Computed values

Within the Boltzmann equation for a metal (on r2SCAN's electron-phonon coupling, with PBEsol's spin-orbit correction), tetragonal Hf<sub>7</sub>Os<sub>8</sub>Sc (P4/mmm) is found to have a mean free path of electrons at 300 K in r2SCAN, with any correction for spin-orbit coupling of 79.9 nm, a phonon-limited resistivity at 300 K in r2SCAN, with any correction for spin-orbit coupling of 3.50 μΩ cm, a resistivity at 300 K of a square wire 8 nm wide in r2SCAN, with any correction for spin-orbit coupling of 27.8 μΩ cm, a Drude lifetime of the electrons at 300 K of 85.2 fs, a ratio of the highest to the lowest resistivity by direction in r2SCAN, with any correction for spin-orbit coupling of 1.13 and a phonon-limited resistivity at 300 K along the best direction in r2SCAN, with any correction for spin-orbit coupling of 3.24 μΩ cm. Within r2SCAN+rVV10, Cu2Se (P21/c) is found to have a volume of 16.4 Å³/atom. Experiment gives Cu2Se (F-43m) a volume of 16.60 Å³/atom (diffraction). Within r2SCAN+rVV10, orthorhombic BiCs<sub>2</sub>Sb (P2<sub>1</sub>2<sub>1</sub>2<sub>1</sub>) is found to have a density of 5.19 g/cm³, an energy above competing phases of 9 meV/atom and a cohesive energy of 2.30 eV/atom. trigonal GeO<sub>38</sub>W<sub>18</sub> (P3) was studied in r2SCAN+U, where its net magnetic moment equals 0.00 μB/atom. Within HSE, tetragonal BCsS<sub>4</sub>Si (I-4) is found to have a computed band gap of 4.18 eV. fluorite-type CuAl2 (Fm-3m) was studied in r²SCAN, where its phonon-limited resistivity at 300 K equals 4.0 μΩ cm. Experiment gives CuAl2 (I4/mcm) a resistivity of 6.5 μΩ cm (295 K). BeWN2 (R3m) (temperature: 300) was studied in Boltzmann equation in r2SCAN, where its mean lattice thermal conductivity in r2SCAN at 300 K equals 50.0 W/(m K), its lattice thermal conductivity in its worst direction at 300 K by the Boltzmann equation in r2SCAN equals 39.84 W/(m K), its ratio of the best direction's lattice thermal conductivity to the worst's at 300 K by the Boltzmann equation in r2SCAN equals 1.39, its mean width of the phonons, as a share of their frequency, at 300 K by the Boltzmann equation in r2SCAN equals 1.00 % and its share of the lattice thermal conductivity that is tunnelling between modes at 300 K by the Boltzmann equation in r2SCAN equals 0.00 %. rhombohedral BaCa<sub>3</sub>Se<sub>4</sub>(01-18) surface (R-3m) was studied in r2SCAN+rVV10, where its surface energy equals 0.49 J/m2.